Calculated properties

At the r2SCANh level, cubic AlSc₃O₆ (space group Ia-3, cubic) shows a formation energy from the elements of -3.70 eV per atom. At the r2SCAN level, orthorhombic LiCsF₂ (space group Pnma, orthorhombic) shows a formation energy from the elements of -2.98 eV per atom. According to HSE06, RbAlGe2O6 (space group P1) has a calculated minimum direct energy gap of 5.34 eV. At the r2SCAN level, tetragonal AuAgLa (space group I4mm, tetragonal) shows a magnetic moment of 0.00 μ_B/atom. At the PBE level, orthorhombic Mn₂NiZnF₈ (space group Immm, orthorhombic) shows a mean atomic volume of 12.6 A^3/atom. According to vdW-DF-cx, tetragonal NbCu₃Se₄ (space group P-42m, tetragonal) has a formation energy from the elements of -0.39 eV per atom. At the PET-MAD corrected by r2SCAN, by classical dynamics at 300 K level, tetragonal zircon VBiO₄ (temperature: 1200) shows a linear thermal expansivity at 300 K by molecular dynamics using an interatomic potential corrected by density functional theory of 9.8 ppm/K. According to PBE, orthorhombic SrRbBr₃ (space group Pnma, orthorhombic) has a mean atomic volume of 38.5 A^3/atom. According to r2SCAN, orthorhombic FeMo₂B (space group Cmcm, orthorhombic) has a calculated band gap Eg of 0.00 eV. At the r2SCAN+rVV10 level, rhombohedral MnLi₂Se₂ (space group R-3m, rhombohedral) shows a density ρ of 3.61 g/cm³ and an E_coh per atom of 3.57 eV per atom. According to PBE+U fit to orders, mean field, monoclinic Fe₂OF₄ (space group P2/m, monoclinic) (transition: Néel) has a mean-field Néel temperature T_N from energy mapping of 930 K. At the r2SCAN level, LiZr2Cu4 (space group R-3m) shows a magnetic moment of 0.00 μ_B/atom. According to r2SCAN+rVV10, orthorhombic Gd₂OSe₂ (space group Pnma, orthorhombic) has a density ρ of 7.25 g/cm³, a decomposition energy ΔEd (compound minus competing phases) of 7 meV per atom and an E_coh per atom of 6.14 eV per atom. According to HSE06, LiMgN (space group F-43m) has a calculated minimum direct energy gap of 3.69 eV, a density ρ of 2.48 g/cm³ and a decomposition energy ΔEd (compound minus competing phases) of -71 meV per atom. In the lab, LiMgN (alloy, Fm-3m) shows a band gap of 3.3 eV. In the lab, LiMgN (antifluorite type) shows a density of 2.41 g/cm³. According to r2SCAN, LiCuPt6O8 (space group Pm-3) has a mean atomic volume of 11.4 A^3/atom. According to PBE, hexagonal AuLa₂Ge₃ (space group P6/mmm, hexagonal) (nonmagnetic calculation) has a calculated band gap Eg of 0.00 eV. According to r2SCAN, Eu2Pd4Pt2B (space group Imm2) has a modulus of rigidity of 43 GPa and a Young's modulus E of 117 GPa. According to r2SCAN, tetragonal W₉B₄P₄ (space group P-4m2, tetragonal) (nonmagnetic calculation) has a mean atomic volume of 12.6 A^3/atom. At the r2SCAN level, Li2BeH4 (space group I41/a) shows a mean atomic volume of 10.0 A^3/atom. As measured, Li2BeH4 (P21/c) has a volume of 8.76 Å³/atom (293 K, diffraction). According to HSEsol, Tl4SiS4 (space group Cc) has a calculated band gap Eg of 2.41 eV. As measured, Tl4SiS4 (phase not stated) has a band gap of 2.2 eV. At the r2SCAN+rVV10 level, HgCdAsI (space group Pmma) shows a mean atomic volume of 33.0 A^3/atom. At the r2SCAN+rVV10 level, cubic TiAg₃CsS₄ (space group P-43m, cubic) shows a calculated band gap Eg of 1.62 eV. According to r2SCAN+rVV10, tetragonal In₂ZnS₄ (space group I-4, tetragonal) has a magnetic moment of 0.00 μ_B/atom. At the r2SCAN level, the (001) surface of YCu2Ga2 (space group I4/mmm) shows a surface energy per unit area of 1.48 J/m2.